Simulation summary

At the r²SCAN level, Sc<sub>4</sub>CuC<sub>2</sub>Bi in P-6m2 shows a magnetic moment on the copper atom of 0.06 μ_B.
At the r²SCAN level, LaRh<sub>2</sub>GaSi in I4mm shows a V<sub>zz</sub> at the Ga nucleus of 1.39 ×10²¹ V/m², a η of the EFG at Ga of 0.00, a Ga NQCC (absolute value) of 5.76 MHz, a highest pure quadrupole resonance frequency of gallium of 2.88 MHz, a V<sub>zz</sub> at the Si nucleus of 2.17 ×10²¹ V/m² and a η of the EFG at Si of 0.00.
At the r²SCAN level, Mn<sub>3</sub>NiPt<sub>4</sub> in I4/mmm shows a magnetic moment of 0.00 Bohr magnetons per atom.
According to r2SCAN+rVV10, SrAu<sub>2</sub>Bi<sub>2</sub> in I4/mmm has a bare conduction-electron plasma energy E<sub>p</sub> of 5.58 eV, a smallest eigenvalue of the unscreened plasma frequency tensor of 1.88 eV, a lowest bulk plasmon energy of 11.46 eV, a solar energy absorption of an opaque layer of 40 %, a light transmittance τ<sub>v</sub> of a 10 nm layer of 26 % and a spectral extent of optical hyperbolicity of 0.81 eV.
At the r²SCAN level, Ba<sub>3</sub>Lu<sub>2</sub>O<sub>7</sub> in I4/mmm shows a Ba 5p electron count per atom (filled states) of 5.9, a Ba 5p-band center vs. E<sub>F</sub> (occupied states) of -10.74 eV, a Lu 5d electron count per atom (filled states) of 1.5, a Lu 5d-band center vs. E<sub>F</sub> (occupied states) of -2.29 eV, a Lu 4f electron count per atom (filled states) of 13.9 and a Lu 4f-band center vs. E<sub>F</sub> (occupied states) of -2.18 eV.
According to r²SCAN, Sr<sub>3</sub>Rh<sub>2</sub>Sn<sub>4</sub> in C2/m (remark: metallic, and in good metals electrons carry most of the heat) has a bulk/shear modulus ratio of 2.02, a longitudinal speed of sound of 3.73 km s⁻¹, a S-wave velocity V<sub>S</sub> of 2.04 km s⁻¹, a Debye velocity of 2.27 km s⁻¹, a Debye temperature of 225 K and a κ<sub>L</sub>,min of 0.48 W m⁻¹ K⁻¹.
At the r²SCAN level, ZrTiTaNb in F-43m shows a DOS(E<sub>F</sub>) of 1.25 per eV per atom.
According to r2SCAN+U+rVV10, ferric vanadate in P-1 has a calculated V(∂E<sub>g</sub>^dir/∂V) of -0.55 eV, a fractional change in magnetic moment per fractional change in volume of 0.06 and a bulk modulus of 86.2 GPa. When FeVO4 (P2/c) is measured, the bulk modulus is 174 GPa (high-pressure powder XRD).
According to r²SCAN, Zr<sub>4</sub>TiAg in P4/mmm has a volume per atom of 21.4 A^3/atom.
At the r²SCAN level, MnGeO in Pmn2<sub>1</sub> shows a volume per atom of 13.7 A^3/atom.
According to r²SCAN, LuNi<sub>2</sub> Laves phase in Fd-3m (remark: metallic, and in good metals electrons carry most of the heat) has a bulk/shear modulus ratio of 2.45, a longitudinal speed of sound of 4.43 km s⁻¹, a S-wave velocity V<sub>S</sub> of 2.28 km s⁻¹, a Debye velocity of 2.55 km s⁻¹, a Debye temperature of 313 K and a κ<sub>L</sub>,min of 0.85 W m⁻¹ K⁻¹. In experiments on LuNi2 (F-43m), the Debye temperature is 278 K (polycrystal, calorimetric, Cp/T against T² below 4 K).
According to r²SCAN, Y<sub>4</sub>Fe<sub>2</sub>Ga<sub>5</sub> in P2/m has a V<sub>zz</sub> at the Fe nucleus of 4.72 ×10²¹ V/m² and a η of the EFG at Fe of 0.23.
At the r²SCAN level, Sc<sub>2</sub>AlSi in Amm2 shows a lightness (L*) of 73, an a* coordinate in CIELAB color space of 0.00, a b* of 1 and a CIELAB chroma C* of 1.
According to r2SCAN+rVV10, C<sub>24</sub>H<sub>32</sub>Lu<sub>2</sub>O<sub>22</sub> in P-1 has an effective hole mass along a direction 5° from the a axis of 3.0 m_0 and a b-axis hole mass m<sub>h</sub>,b of 24 m_0.
According to r²SCAN, Hf<sub>6</sub>ZnIn<sub>2</sub> in P-62m has a Hf 5d electron count per atom (filled states) of 3.1, a Hf 5d-band center vs. E<sub>F</sub> (occupied states) of -1.48 eV, a Zn 3d electron count per atom (filled states) of 9.9, a Zn 3d-band center vs. E<sub>F</sub> (occupied states) of -7.43 eV, an In 5s electron count per atom (filled states) of 1.1 and an In 5s-band center vs. E<sub>F</sub> (occupied states) of -6.12 eV.
At the r²SCAN level, La<sub>6</sub>PdSn<sub>2</sub> in P-62m shows a G-modulus of 19.5 GPa, an E-modulus of 51.3 GPa, a negative ratio of transverse to axial strain of 0.31, a crystal density of 6.70 g/cm3, a bulk modulus of 45.8 GPa and an elastic anisotropy (universal index) of 0.06.
At the r²SCAN level, ordered Mg<sub>1.5</sub>Zn<sub>3.5</sub>Au<sub>2</sub> in C2/m shows a real part of the dielectric function at 633 nm of -17 and an ε″(633 nm) of 22.
According to r²SCAN, HfNiZn<sub>5</sub> in P4/mmm has a ΔE<sub>f</sub> of -0.21 eV atom⁻¹.
According to r²SCAN, MgV<sub>4</sub>Se<sub>8</sub> in C2/m has an average Bader charge of Mg of 1.68 e, an average Bader charge of V of 1.40 e and an average Bader charge of Se of -0.91 e.
At the r2SCAN+rVV10 level, Ba<sub>2</sub>GaAsO in P2<sub>1</sub>/m shows a K<sub>0</sub> of 42 GPa.
According to r²SCAN, ordered LiGa<sub>0.25</sub>Al<sub>0.75</sub>O<sub>2</sub> in R-3m has an average Bader charge of Li of 0.90 e, an average Bader charge of Ga of 1.97 e, an average Bader charge of Al of 2.58 e and an average Bader charge of O of -1.66 e.
According to r²SCAN, Sr2CuHfS5 in Cmc21 has a 11 component of the elastic stiffness tensor in Voigt notation of 126 GPa, a 12 component of the elastic stiffness tensor in Voigt notation of 30.8 GPa, a 13 component of the elastic stiffness tensor in Voigt notation of 37.8 GPa, a 22 component of the elastic stiffness tensor in Voigt notation of 77.5 GPa, a 23 component of the elastic stiffness tensor in Voigt notation of 37.3 GPa and a 33 component of the elastic stiffness tensor in Voigt notation of 79.0 GPa.
At the r²SCAN level, NiPdZn4 in C2/m shows a product of resistivity and electron mean free path along the least favourable axis of 13.5 ×10⁻¹⁶ Ω m².
At the r2SCAN+U level, Ca2BiMnO6 in P21/m shows a ΔE<sub>f</sub> of -2.25 eV atom⁻¹.
According to r2SCAN+rVV10 shifted to the HSE06 gap, Ga<sub>3</sub>AsSe<sub>3</sub> in Cm has a long-wavelength limit of the optical refractive index n<sub>∞</sub> of 2.78, an electronic dielectric constant of 7.72, a RI at 589 nm of 3.09, an optical birefringence (λ → ∞) of 0.042, a Δn(589 nm) of 0.071 and a direct absorption onset at α = 1 μm⁻¹ of 2.00 eV.
At the HSE level, Na<sub>8</sub>GeP<sub>4</sub> in Fd-3m shows a calculated lowest direct bandgap of 1.08 eV and a calculated band gap including spin-orbit coupling of 1.03 eV.
At the r2SCAN with spin–orbit coupling level, MnCo<sub>3</sub>Ir<sub>12</sub> in P4/mmm shows a magnetic anisotropy energy density of -15.3 MJ/m³ and a MCA energy of -5.2 meV per magnetic atom.
According to r2SCAN with spin–orbit coupling, Ba2PdBr6 in P21/c has a valence-band spin splitting of 0.00 meV, a valence-band spin-splitting constant of 0.00 eV Å, a conduction band spin-splitting energy of 0.00 meV and a spin-splitting coefficient α<sub>CB</sub> of 0.00 eV Å.
According to r²SCAN, Pt<sub>5</sub>Cu<sub>6</sub>Ag in Cmmm has a total DOS at the Fermi energy calculated with SOC of 0.54 per eV per atom.
According to r²SCAN, BaPa<sub>2</sub>F<sub>11</sub> in Ibam has an average Bader charge of Ba of 1.79 e, an average Bader charge of Pa of 3.15 e and an average Bader charge of F of -0.74 e.
According to r²SCAN, TiTaRh in Cmcm has a spectral extent of optical hyperbolicity of 0.00 eV and an average imaginary part of the interband relative permittivity (800–2500 nm) of 50.
At the r²SCAN level, ScHfPSe in R3m shows a ratio of absorption cross-section to particle volume for a small sphere suspended in water at wavelengths of 400 to 700 nm of 19 μm²/μm³ and a ratio of absorption cross-section to particle volume for a small sphere suspended in water at wavelengths of 700 to 1350 nm of 6.9 μm²/μm³.